DFT results

C3 Ca1 Co3 La3 (#44) was studied in r2SCAN meta-GGA, where its volume equals 20.5 Å³/atom.
Within r2SCAN meta-GGA, KSr2SbI2 (P-3m1) is found to have a volume of 41.5 Å³/atom.
Ac1 As2 Pd2 (#139) was studied in r2SCAN meta-GGA, where its magnetic moment equals 0.00 μB/atom.
Ca2 In1 Pd2 (#15) was studied in r2SCAN meta-GGA, where its volume that each H atom adds equals 2.8 Å³.
Within r2SCAN meta-GGA, Be2 Lu1 (#227) is found to have a bulk modulus of 83 GPa.
Within r2SCAN meta-GGA, Hg1 Li1 Mo1 O4 (#2) is found to have a volume of 15.3 Å³/atom.
H6 Mg4 Pt3 (#229) was studied in r2SCAN meta-GGA, where its Bader charge of H equals -0.42 e.
Co3 Si1 (#194) was studied in r2SCAN meta-GGA, where its magnetic moment equals 0.99 μB/atom.
Within r2SCAN+rVV10, O6 Os2 Sb1 (#162) is found to have a density of 10.15 g/cm³, an energy above competing phases of 150 meV/atom, a cohesive energy of 5.22 eV/atom and a states at Fermi level of 0.03 per eV per atom.
Within DFT (PBE), In1 Ni2 Sb1 Ti2 (#115) is found to have a volume of 17.6 Å³/atom.
Cl4 Pb1 (#11) was studied in DFT (PBE), where its volume equals 34.6 Å³/atom. Experimentally, Cl4 Pb1 (C2/c) has a volume of 30.40 Å³/atom (150 K, diffraction).
Within r2SCAN meta-GGA, Fe4 O7 Rb2 (#162) is found to have a density of 5.10 g/cm³ and a cohesive energy of 4.80 eV/atom.
Within r2SCAN meta-GGA, Ca2 O8 Zr3 (#6) (NSP calculation) is found to have a volume of 13.1 Å³/atom.
Within DFT-LDA, Na6 O7 Si2 (#1) is found to have a volume of 12.2 Å³/atom.
Be3 Cd1 Te4 (#121) was studied in DFT (PBE), where its volume equals 25.6 Å³/atom.
Within r2SCAN meta-GGA, Ba1 O7 Te2 (#13) is found to have a density of 5.80 g/cm³, an energy above competing phases of -10 meV/atom and a cohesive energy of 4.20 eV/atom.
Cl6 K2 Pd1 (#14) was studied in DFT (PBE), where its magnetic moment equals 0.00 μB/atom.
Within DFT (PBE), Mo1 S2 (#12) is found to have a density of 4.04 g/cm³, an energy above competing phases of 182 meV/atom, a cohesive energy of 4.85 eV/atom and a states at Fermi level of 0.14 per eV per atom. In experiments on Mo1 S2 (P63/mmc), the cohesive energy is 5.18 eV per atom. In experiments on Mo1 S2 (hexagonal, P63/mmc), the density is 5060 kg/m³ (298 K).
Within r2SCAN+U, Ag2 Fe1 O3 (#12) is found to have a largest atomic moment of 3.99 μB, a magnetisation of 0.00 T and a lead of parallel spins over the best other order of -26 meV per magnetic atom.
Within r2SCAN meta-GGA, Ag1 Dy1 Se2 (#19) (remark: 4f levels left out) is found to have a computed band gap of 1.57 eV.
Within r2SCAN meta-GGA, β-RuP4 (P-1) is found to have an electronic permittivity by r2SCAN of 15.35.
Cl2 Sn1 (#176) was studied in r2SCAN+rVV10, where its magnetic moment equals 0.00 μB/atom.
O1 Te2 V2 (#139) was studied in r2SCAN+rVV10, where its formation energy equals -1.25 eV/atom.
Within DFT (PBE), KY2CuS4 (Cmcm) is found to have a density of 3.68 g/cm³, an energy above competing phases of -19 meV/atom and a cohesive energy of 4.82 eV/atom.